Calculated properties

According to HSE06, C11H11F2NO3 in P2_1, no. 4 has a calculated band-gap energy of 4.93 eV.
At the HSE06 level, BaMg2V2O8 in I4_1/acd, no. 142 shows a calculated band-gap energy of 5.22 eV.
At the HSE06 level, Co2(AsO4)Cl in P21/m shows a calculated band-gap energy of 4.48 eV.
At the HSE06 level, In2ZrBr2Cl4 in C2/m, no. 12 shows a calculated band-gap energy of 3.08 eV.
According to r2SCAN+U+rVV10, TlAgMnBr5 in C2/c, no. 15 has a calculated band-gap energy of 0.00 eV.
At the HSE06 level, BaEuAg2S2F2 in P4mm, no. 99 shows a calculated band-gap energy of 1.23 eV.
According to HSE06, KCu2H3P2O8F2 in C2/m, no. 12 has a calculated band-gap energy of 4.22 eV.
At the HSE06 level, KTaSBr4 in C2, no. 5 shows a calculated band-gap energy of 2.87 eV.
According to r2SCAN, V4Ru5Si in P4/mmm, no. 123 has a calculated band-gap energy of 0.00 eV.
At the r2SCAN level, Nd2RuOsP2O2 in P-4m2, no. 115 (remark: 4f levels left out) shows a calculated band-gap energy of 0.00 eV.
According to r2SCAN+rVV10, Cs3Tl2Br9 in P-3m1, no. 164 has a calculated band-gap energy of 0.31 eV.
At the HSE06 level, Mn2TaSe6 in C2/m, no. 12 shows a calculated band-gap energy of 0.00 eV.
At the GW (G0W0 from r2SCAN) level, ordered Cd0.25Zn0.75Se in Amm2, no. 38 shows a calculated band-gap energy of 2.28 eV. In experiments on Cd0.25Zn0.75Se (alloy, F-43m), the band gap is 2.46 eV (film, 15 K, photoluminescence).
At the r2SCAN+rVV10 level, Rb6AtCl5 in C2/m, no. 12 shows a calculated band-gap energy of 4.39 eV.
According to HSE06, gadolinium bromotungstate (GdWO4Br) in P-1, no. 2 has a calculated band-gap energy of 3.67 eV.
At the r2SCAN level, NiPd2Bi4 in C2/m shows a calculated band-gap energy of 0.00 eV.